Calculated properties

orthorhombic Sr2NiIrO6 (Pmn21)
functional: r²SCAN+U
shear modulus: 58 GPa
Young's modulus: 153 GPa

Y9Bi2RuSe6 (R-3)
functional: r²SCAN+rVV10
density: 6.47 g/cm³
energy above competing phases: 59 meV/atom
cohesive energy: 5.34 eV/atom
states at Fermi level: 0.37 per eV per atom

orthorhombic Be2WMoN4(010) slab (Pmn21)
functional: r2SCAN
remark: may be polar
surface energy: 2.45 J/m²

orthorhombic SrYSc4Ga2Si2S2 (Cmcm)
functional: r2SCAN
shear modulus: 49 GPa
Young's modulus: 121 GPa

monoclinic Na2SnGeP2 (Pm)
functional: r²SCAN+rVV10
density: 3.56 g/cm³
energy above competing phases: 27 meV/atom
cohesive energy: 3.17 eV/atom

tetragonal TiCr2(107) slab (I4/mmm)
functional: r2SCAN
work function: 3.81 eV

triclinic Li18Cd11Sn10S38 (P1)
functional: r2SCAN
volume: 23.4 Å³ per atom

LiCd2Zn2AlS6 (P1)
functional: r²SCAN+rVV10
magnetic moment: 0.00 μB per atom

orthorhombic LiSn2N3 (Cmc21)
functional: r2SCAN
magnetic moment: 0.00 μB per atom

BiAlTeO6 (P-31c), (10-10) surface
functional: r2SCAN
surface energy: 1.02 J/m²

rhombohedral Mg2In2Se5 (R3m)
functional: r²SCAN+U+rVV10
shear modulus: 17 GPa
Young's modulus: 44 GPa

trigonal BaPbSnTeSe2 (P3m1)
functional: r²SCAN+rVV10
computed band gap: 1.23 eV

SrRh3O6 (P21/m)
functional: PBEsol
density: 5.97 g/cm³
energy above competing phases: 36 meV/atom
states at Fermi level: 0.47 per eV per atom

orthorhombic In4Nb7Mo5O24 (Amm2)
functional: r2SCAN
volume: 15.1 Å³ per atom

vaterite lutetium borate (C2/c)
functional: HSE06
computed least direct gap: 7.49 eV
computed band gap with spin-orbit coupling: 7.41 eV

GeTeO5 (P21/c)
functional: r²SCAN+rVV10, averaged at 300 K
mean hole mass: 4.48 mₑ

triclinic Bi23IrO36(110) slab (P1)
functional: r2SCAN
surface energy: 0.32 J/m²

T′-La2PdO4 (I4/mmm)
functional: r2SCAN
formation energy: -2.82 eV per atom

triclinic Bi23MoAs8Te23Se (P1)
functional: r²SCAN+rVV10
remark: the magnetic order is undecided
largest atomic moment: 2.05 μB
magnetisation: 0.02 T
lead of parallel spins over the best other order: -1 meV per magnetic atom

monoclinic Hg2InGa2AlS8 (C2)
functional: r2SCAN
formation energy: -0.73 eV per atom

monoclinic B7O2N5F2 (P21)
functional: r²SCAN+rVV10
shear modulus: 26 GPa
Young's modulus: 67 GPa

tetragonal Co2FeAl (P4/mmm)
functional: r2SCAN
formation energy: -0.36 eV per atom
experiment: Co2FeAl (alloy, Pm-3m): formation enthalpy = -90 kJ/mol (298 K, high-temperature direct synthesis calorimetry)

orthorhombic NbRuSi2 (Pbam), elements: metals
functional: r2SCAN
energy of the cheapest swap of two unlike atoms: 2.17 eV

orthorhombic SrYRh2 (Pmmn)
functional: PBEsol
shear modulus: 23 GPa
Young's modulus: 60 GPa